Calculated properties

[HISS] Ba6Bi3N2 [I4/mmm], -1% uniaxial strain along [110] (remark: doubtful: it relaxed to a cell whose proportions differ from the given one's by over 8%): V/N = 37.2 Å³/atom
[HSE06+D3(BJ)] C12H12N2Te2 [P-1]: conduction-band effective mass = 1.15 m₀
[PET-OMat-S (machine-learned potential)] NaIn4I5 [R-3m]: lowest zone-center optical phonon frequency (negative if imaginary) = 21.63 1/cm
[LDA] TaCo [Pnma] (remark: doubtful: it includes the strain energy of another functional's geometry): E_form = -0.28 eV/atom
[HLE16] CaCd2S3 [C2/m], on the lattice of CaMg2S3: conduction-band effective mass = 0.51 m₀
[PET-OMAD-S (machine-learned potential)] stannite Cu2ZnGeSe4 [I-42m], at 2 GPa: V/N = 20.8 Å³/atom; vs measured: Cu2ZnGeSe4 (I-42m) at ambient pressure: volume 21.73 Å³/atom (diffraction)
[r²SCAN] Y4Zn3In [R-3m], +1% equibiaxial strain in (11-20): V/N = 24.0 Å³/atom
[EAM (force field)] Ti2Al3Pt3 [R-3m]: Voigt–Reuss–Hill shear modulus = 36.46 GPa, modulus of elasticity (Hill average) = 100.1 GPa, elastic stiffness constant C11 = 210.0 GPa, elastic stiffness constant C12 = 122.9 GPa, elastic stiffness constant C13 = 95.27 GPa, elastic stiffness constant C33 = 159.0 GPa
[HSE06] W3C [Pnma], on the lattice of Cr3C: calculated VBM–CBM gap = 0.00 eV
[HSE06+BSE] SiH4 [C2/c]: median optical transition energy = 6.853 eV
[PBEsol] Ba3Cu4Sb4 [C2/m], at 2 GPa: density of states within about 0.4 eV of the Fermi energy = 0.256 states/eV per atom
[PBEsol] Cr8N [P42/mnm]: density of states within about 0.4 eV of the Fermi energy = 0.978 states/eV per atom, Voigt–Reuss–Hill shear modulus = 121.3 GPa, modulus of elasticity (Hill average) = 318.4 GPa, elastic stiffness constant C11 = 434.4 GPa, elastic stiffness constant C12 = 237.8 GPa, elastic stiffness constant C13 = 178.6 GPa
[HSE06] Ga2InPAs2 [P3m1], +3% equibiaxial strain in (0001): V/N = 25.0 Å³/atom
[r²SCAN] Ti8Ir [I4/mmm]: density of states within about 0.2 eV of the Fermi energy = 1.680 states/eV per atom
[PBEsol] Mo2Al3 [I4/mmm], -2.4% biaxial strain in the (001) plane: density of states within about 0.2 eV of the Fermi energy = 0.615 states/eV per atom, average in-plane stress (σxx + σyy)/2 (tensile > 0) = -4.878 GPa
[SevenNet-0+D3(BJ) (machine-learned potential)] Sc4InAl2N7 [R-3m], at 4.5 GPa: V/N = 10.3 Å³/atom